Calculated properties

oldhamite (calcium sulfide) by SCAN → volume 23 Å³ per atom; vs lab value: volume = 23.03 Å³/atom (diffraction)
delafossite CoPtO2 by DFT (PBEsol) → volume 10 Å³ per atom
B2 RhAl (Pm-3m), at 4.5 GPa by rev-vdW-DF2 → volume 13 Å³ per atom
In4P3As (P-43m, no. 215) by DFT (PBEsol) → volume 26 Å³ per atom
CsCl-type RuZr by DFT (PBE) → volume 17 Å³ per atom; vs lab value: volume = 17.21 Å³/atom (diffraction)
MoTi (P21/m, no. 11) by DFT (PBEsol) → volume 16 Å³ per atom
BeK4As2 (R-3m, no. 166) by PET-OMat-S (machine-learned potential) → volume 35 Å³ per atom; vs lab value: volume = 34.33 Å³/atom (diffraction)
AlGaN2 (R-3m, no. 166) by PET-MAD-S 1.6 (machine-learned potential) → volume 9 Å³ per atom
Ti2Ga (P63/mmc), -3% biaxial strain in the (0001) plane by MACE-MPA-0 (machine-learned potential) → volume 16 Å³ per atom; vs lab value: unstrained Ti2Ga (P63/mmc): volume = 16.15 Å³/atom (diffraction)
RhO2 (P42/mnm), at 3 GPa by r2SCAN meta-GGA → volume 10 Å³ per atom
ZrHfCN (P4/mmm, no. 123) by DFT (PBE) → volume 12 Å³ per atom
silver indium telluride (AgInTe2) (I-42d, no. 122) by DFT (PBEsol) → volume 33 Å³ per atom; vs lab value: volume = 33.02 Å³/atom (diffraction)
vacancy-ordered double perovskite cesium tellurium bromide by PET-OMat-S (machine-learned potential) → volume 41 Å³ per atom; vs lab value: volume = 35.85 Å³/atom (diffraction)
half-Heusler AlLiSi, biaxial ε_∥ = -1%, (110) plane by DFT (PBEsol) → volume 17 Å³ per atom; vs lab value: unstrained AlLiSi (F-43m): volume = 17.38 Å³/atom (diffraction)
γ-molybdenum monocarbide (P-6m2, no. 187) by r2SCAN meta-GGA → volume 10 Å³ per atom
ε-titanium hydride (I4/mmm, no. 139) by DFT (PBEsol) → volume 7 Å³ per atom; vs lab value: volume = 7.25 Å³/atom (diffraction)